Computed values

Within PET-MAD-S 1.6+D3(BJ) (machine-learned potential), Sb2STe2 (space group P3m1) (-3.6% biaxial strain in the (0001) plane) is found to have a volume of 29 Å³ per atom.
Sr2TiN2Br2 (space group I4/mmm) was studied in DFT (PBEsol), where its volume equals 20 Å³ per atom.
GaAlAs2 (space group P3m1) was studied in DFT (r2SCAN), where its volume equals 23 Å³ per atom.
brookite TiO2 (space group Pbca) was studied in DFT (PBE), where its volume equals 11 Å³ per atom. In experiments on TiO2 (Pbca), the volume is 10.72 Å³/atom (diffraction).
Within PET-MAD-S 1.6+D3(BJ) (machine-learned potential), ZrPtS4 (space group P2/m) is found to have a volume of 21 Å³ per atom.
rutile-type CoF2 was studied in PBE+U, where its volume equals 12 Å³ per atom. Experimentally, it has a volume of 11.68 Å³/atom (diffraction).
HfZrTiN3 (space group P-3m1) (P-3m1 ordering, 0% unlike pairs) was studied in DFT (PBEsol), where its volume equals 11 Å³ per atom.
NbWMo2Si8 (space group I-4m2) was studied in PET-OMAD-S (machine-learned potential), where its volume equals 14 Å³ per atom.
Within PET-OMat-S (machine-learned potential), MoN (space group P63/mmc) (+0.8% biaxial strain in the (0001) plane) is found to have a volume of 10 Å³ per atom. In experiments on unstrained MoN (P63mc), the volume is 10.01 Å³/atom (diffraction).
Within DFT (PBE), HfIn3N4 (space group Pm-3m) is found to have a volume of 13 Å³ per atom.
EuCo2Al9 (space group P6/mmm) was studied in MACE-MPA-0 (machine-learned potential), where its volume equals 17 Å³ per atom. In experiments on it, the volume is 17.40 Å³/atom (293 K, diffraction).
Within DFT-LDA, Li8TiO6 (space group P63cm) is found to have a volume of 9 Å³ per atom.
VNb2CN2 (space group P3m1) was studied in DFT (PBEsol), where its volume equals 10 Å³ per atom.
Within DFT (PBE), ScNbO4 (space group Cmmm) is found to have a volume of 12 Å³ per atom.
NaTmO2 (space group I41/amd) (+3% equibiaxial strain in (001)) was studied in DFT (PBE), where its volume equals 14 Å³ per atom.
Within DFT (PBE), VNi9Ga2 (space group P4/mmm) is found to have a volume of 11 Å³ per atom.
Within SevenNet-l3i5 (machine-learned potential), InGaNAs (space group R3m) (+1% uniaxial strain along [0001]) is found to have a volume of 20 Å³ per atom.
Within PET-MAD-S 1.6 (machine-learned potential), Pb2ZrTiO6 (space group I4mm) (+1.5% uniaxial strain along [001]) is found to have a volume of 14 Å³ per atom.
Ga2AlB3P6 (space group P3m1) was studied in PBE+D3(BJ), where its volume equals 16 Å³ per atom.
AlBP2 (space group P-6m2) was studied in PBE+rVV10L, where its volume equals 21 Å³ per atom.
Within DFT (PBE), HfZr2GeS8 (space group Pmm2) is found to have a volume of 27 Å³ per atom.
In2TeS (space group Pmn21) was studied in PET-MAD-S 1.6 (machine-learned potential), where its volume equals 29 Å³ per atom.
pyrite-type RuS2 (space group Pa-3) was studied in DFT (PBEsol), where its volume equals 14 Å³ per atom. As measured, it has a volume of 14.72 Å³/atom (diffraction).
Within PET-OMat-S (machine-learned potential), Mn2InB2 (space group Cmmm) is found to have a volume of 11 Å³ per atom.
Within MACE-MPA-0 (machine-learned potential), Sc3InGa2N6 (space group Cm) (+1.5% biaxial strain in the (001) plane) is found to have a volume of 11 Å³ per atom.
MgSnAs2 (space group Ima2) was studied in DFT (PBEsol), where its volume equals 22 Å³ per atom.
MgCdSn2O6 (space group R3) (-0.5% equibiaxial strain in (0001)) was studied in DFT (PBEsol), where its volume equals 12 Å³ per atom.
Within r2SCAN+rVV10, Bi3Se4 (space group R-3m) (-0.8% uniaxial strain along [1-100]) is found to have a volume of 29 Å³ per atom. Experimentally, unstrained Bi3Se4 (R-3m) has a volume of 29.67 Å³/atom (diffraction).
Within DFT (PBEsol), Ba2ZrPbO6 (space group Fm-3m) (-3% equibiaxial strain in (001)) is found to have a volume of 15 Å³ per atom.
Within DFT (PBEsol), BaNbS3 (space group P63/mmc) is found to have a volume of 22 Å³ per atom.
Within DFT (PBE), NbTaSi2 (space group Pmm2) (-3% uniaxial strain along [001]) is found to have a volume of 16 Å³ per atom.
TaVN2 (space group P-6m2) (P-6m2 ordering, 33% unlike pairs) was studied in DFT (r2SCAN), where its volume equals 11 Å³ per atom.